DFT results

PBE run on fluorite-type silicon(IV) oxide finished: V/N = 8.1 Å³ per atom [experiment: SiO2 (P3221): volume 12.56 Å³/atom (298 K, diffraction)]
PBE run on Ta₂NbCN₂ (Cm), Cm ordered phase, 67% dissimilar pairs finished: V/N = 11.8 Å³ per atom
rev-vdW-DF2 run on SnMoS₄ (P3̄m1) finished: V/N = 20.2 Å³ per atom
MACE-MPA-0 (machine-learned potential) run on Y₂Sc₂InGa₂N₇ (Imm2), (010)-plane biaxial strain: -1% finished: V/N = 12.1 Å³ per atom
PBE run on CoNiSi4 (C2/m), -1.5% biaxial strain in the (010) plane finished: V/N = 12.7 Å³ per atom
r²SCAN run on MgZnTe₂ (R3m) finished: V/N = 31.1 Å³ per atom
PBEsol run on AuCo₄In₃ (P6̄m2), external pressure of 7.5 GPa finished: V/N = 15.2 Å³ per atom
r²SCAN run on dipotassium hexachlorotungstate (Fm3̄m), (001)-plane biaxial strain: -1% finished: V/N = 25.7 Å³ per atom